With DFT (r2SCAN), we obtain for SnCdO2 [P4mm, No. 99] an electron effective mass of 0.38 m_0.
With PET-OMat-S (machine-learned potential), we obtain for Ni8PI [P-4, No. 81] a c44 of 9.71 GPa.
With PET-OMAD-S (machine-learned potential), we obtain for Cd4Se2STe [Pmm2, No. 25] (uniaxial strain ε = -3% along [100]) an energy relative to the unstrained structure of 3.602 meV/atom and a uniaxial normal stress (compression negative) of -1.333 GPa.
With DFT (PBE), we obtain for TaVSe2Te2 [P-6m2, No. 187] (same cell size and shape as TaNbSe2Te2) a net spin moment of 0.14 μB/atom.
Calculations on MgCaZnO3 [P3m1, No. 156] with MACE-MPA-0 (machine-learned potential) yield a formation enthalpy of -2.35 eV per atom.
Calculations on wurtzite mercury selenide with DFT (PBEsol) yield a lowest optical phonon frequency at Γ (imaginary shown as negative) of 20.79 cm^-1.
With PET-MAD-S 1.6 (machine-learned potential), we obtain for α-Ga2O3 [R-3c] a volume per atom of 9.7 Å^3/atom. Experimentally, Ga2O3 (C2/m) has a volume of 10.44 Å³/atom (273 K, diffraction).
With DFT (PBE), we obtain for fluorite-type magnesium fluoride a lowest optical phonon frequency at Γ (imaginary shown as negative) of 221.5 cm^-1.
Calculations on rubidium germanium bromide [Pm-3m, No. 221] (at 2 gigapascals) with DFT (LDA) yield a K_0 of 39 GPa.
With AM05+SOC, we obtain for bcc gold a mean Fermi velocity ⟨v_F⟩ of 13.25 10⁵ m/s.
With Buckingham (force field), we obtain for anatase titanium dioxide (-3% equibiaxial strain in (110)) an energy relative to the unstrained structure of 13.52 meV/atom and a mean in-plane stress σ_∥ (positive = tensile) of -6.533 GPa.
Calculations on Cd4S3Se [P-43m] (+2% uniaxial strain along [110]) with DFT (PBE) yield a volume per atom of 27.1 Å^3/atom.
Calculations on Zn4S3Se [Imm2] with rev-vdW-DF2 yield a volume per atom of 19.4 Å^3/atom.
With DFT (PBE), we obtain for TaW2 [Fmmm, No. 69] (uniaxial strain ε = -0.75% along [010]) a volume per atom of 16.7 Å^3/atom.
Calculations on MnFe [Pm-3m, No. 221] with SevenNet-l3i5 (machine-learned potential) yield a formation enthalpy of 0.08 eV per atom.
Calculations on AlIn5As6 [Cm, No. 8] (uniaxial strain ε = +2% along [010]) with PET-OMAD-S (machine-learned potential) yield an energy relative to the unstrained structure of 2.252 meV/atom and a uniaxial normal stress (compression negative) of 1.333 GPa.